| crystal | space group | system | functional | calculated E_gap [eV] | experimental value |
|---|---|---|---|---|---|
| PbSnO3 (lead metastannate) | R-3 | on the lattice of CaSnO3 | DFT-LDA | 1.8 | unstrained PbSnO3 (Fd-3m): band gap 2.8 eV (powder, UV-vis diffuse reflectance) |
| CrPt3 intermetallic | P6_3/mmc | spins up-down-up-down | DFT (PBEsol) | 0.0 | - |
| TiCuAl2 | P4/mmm | on the lattice of TiPtAl2 | HSE06 hybrid DFT | 0.0 | - |
| CsNa2VSe4 | I-42m | - | HSE06 hybrid DFT | 2.0 | - |